DD-r2SCANH predicts that RbTaSI$_4$ (C2, #5) has a calculated smallest direct gap of 2.777 eV.

DFT-PBEsol gives VIrCo (P6$_3$/mmc, #194) a volume of 12.2 Å³ per atom.

DFT-r2SCAN predicts that TiNb$_2$V (F$\bar{4}$3m, #216) has a volume of 16.6 Å³ per atom.

DFT-PBEsol gives ordered Lu$_2$CS$_{0.5}$Se$_{0.5}$ (P$\bar{6}$m2, #187) (remark: doubtful) a resistivity at 300 K of 67.9 μΩ cm.

DFT-PBEsol gives RuSbS (P2$_1$/c, #14) a calculated smallest direct gap of 1.083 eV.

DFT-r2SCAN gives FrRbK$_2$OI$_2$ (I4mm, #107) a density of 3.910 g/cm³, a mean distance to the nearest neighbour of 3.009 Å, a lattice constant a of 5.464 Å and a lattice constant c of 18.68 Å.

DFT (LDA) predicts that ordered SrS$_{0.5}$Se$_{0.5}$ (P4/mmm, #123) has a calculated band gap of 2.04 eV.

DFT-PBEsol predicts that LaTi$_2$Ir$_2$ (I4/mmm, #139) has a bulk modulus of 147 GPa.

DFT-PBEsol predicts that CdZrSeO$_6$ (P312, #149) has an elastic constant C33 of 130.4 GPa, an elastic constant C44 of 25.90 GPa, a Poisson's ratio (Hill average) of 0.348, a longitudinal speed of sound in a polycrystal of 5.573 km/s, a transverse speed of sound in a polycrystal of 2.689 km/s and an elastic Debye temperature of 388.9 K.

DFT-r2SCAN predicts that ordered Ge$_{0.2}$Si$_{0.8}$C (R3m, #160) (remark: without LO-TO splitting) has a highest zone-center phonon frequency of 937 cm⁻¹.

r2SCAN+SOC gives ordered WTaSi$_{3.5}$Ge$_{0.5}$ (I4mm, #107) a volume of 14.1 Å³ per atom.

DFT-HSE06 gives NaBiHf2O6 (Imm2) (-2% uniaxial strain along [001]) a longest distance from Bi to its first shell of neighbours of 2.517 Å and a mean transverse strain of 0.579 %.

HSEsol predicts that HfZr$_2$Co$_3$Zn$_3$In$_3$ (Imm2, #44) (+1% biaxial strain in the (001) plane) has a volume of 15.6 Å³ per atom.

DFT-PBEsol gives Cs$_4$Br$_2$IClF$_4$ (Amm2, #38) a volume of 30.5 Å³ per atom.

DFT-PBEsol predicts that HfZrSiP (R3m, #160) (remark: without LO-TO splitting) has a highest zone-center phonon frequency of 373 cm⁻¹.

rev-vdW-DF2 gives LiSi2P3 (Imm2) a hole mass (harmonic mean over directions) of 0.618 m_e, a shear modulus (Hill average) of 37.04 GPa, a Young's modulus (Hill average) of 93.57 GPa, a Poisson's ratio (Hill average) of 0.263 and a longitudinal speed of sound in a polycrystal of 7.153 km/s.

DFT-r2SCAN predicts that Ti$_3$SnC (Pm$\bar{3}$m, #221) has a density of 6.020 g/cm³, a mean distance to the nearest neighbour of 2.290 Å, a lattice constant a of 4.230 Å and a mean distance from the Sn site to its 12 nearest neighbours of 2.991 Å.

GW (G0W0@r2SCAN) gives CdS (P3$_2$21, #154) a calculated band gap of 1.83 eV. Experimentally, CdS (hexagonal, P63mc) has a band gap of 2.42 eV.

DFT-r2SCAN gives RbHS (I4mm, #107) a density of 2.270 g/cm³, a mean distance to the nearest neighbour of 1.907 Å, a lattice constant a of 4.762 Å, a lattice constant c of 7.647 Å and a mean distance from the Rb site to its 10 nearest neighbours of 3.379 Å.

SevenNet-l3i5 (machine-learned potential) predicts that MoPt$_2$Cu (P4/mmm, #123) (remark: without LO-TO splitting) has a highest zone-center phonon frequency of 257 cm⁻¹.

DFT (LDA) gives SiTe2 (Ibam) (+1.5% biaxial strain in the (001) plane, other dimensions held) (remark: without LO-TO splitting) a highest zone-center phonon frequency of 400 cm⁻¹.

DFT-HSE06 predicts that CoNiGa2Ge2 (P-4m2) has a density of states within about 0.4 eV of the Fermi level of 0.359 states/eV per atom and an energy of mixing from CoGaGe and NiGaGe in the P4/nmm structure of 77.78 meV/atom.

DFT-PBEsol gives LiPbTeF (P4/nmm, #129) (at 6 GPa) (remark: doubtful) a mean electronic relative permittivity of 8.637 and a long-wavelength refractive index (mean over directions) of 2.939.

DFT-r2SCAN predicts that CuAlS2 (R-3m) has a lattice constant a of 3.538 Å, a lattice constant c of 20.49 Å, a density of 3.470 g/cm³, a mean distance to the nearest neighbour of 2.202 Å and a mean distance from S to its 4 nearest neighbours of 2.342 Å. In the lab, CuAlS2 (chalcopyrite, I-42d) shows a density of 3.47 g/cm³.

DFT-PBEsol gives FrRbK$_2$OCl$_2$ (I4mm, #107) (remark: doubtful) a hole mass (harmonic mean over directions) of 1.539 m_e.

DFT-r2SCAN gives Sn3Si2Ge (Imm2) (-1% biaxial strain in the (001) plane) an energy relative to the unstrained cell of 1.897 meV/atom and a mean in-plane stress, positive in tension of -1.118 GPa.

DFT-PBEsol predicts that Ni2GaAl (P63/mmc) has a density of states within about 0.2 eV of the Fermi level of 0.448 states/eV per atom and an energy relative to the Fm-3m structure of 45.03 meV/atom.

DFT-HSE06 gives Ruddlesden-Popper Ba$_2$SnO$_4$ (-1% uniaxial strain along [001]) a mean transverse strain of 0.294 %.

DFT-r2SCAN gives ZrNiSi (P6$_3$mc, #186) (remark: doubtful) a resistivity from phonons at 300 K (in the basal plane) of 35.79 μΩ cm, a resistivity from phonons at 300 K (along c) of 110.8 μΩ cm, an electron-phonon coupling constant λ of 0.327 and an electrons' mean free path at 300 K of 31.43 nm.

SCAN gives cubic CaSiO$_3$ perovskite a volume of 9.1 Å³ per atom. Experiment gives CaSiO3 (P-1) a volume of 13.26 Å³/atom (diffraction).

optB88-vdW predicts that cubic Ti$_2$C (remark: doubtful: it includes the strain energy of another functional's geometry) has a formation energy of -0.76 eV per atom.

MACE-MPA-0 (machine-learned potential) predicts that La3FeBi (R3m) (-1% biaxial strain in the (0001) plane) has a volume of 29.5 Å³ per atom.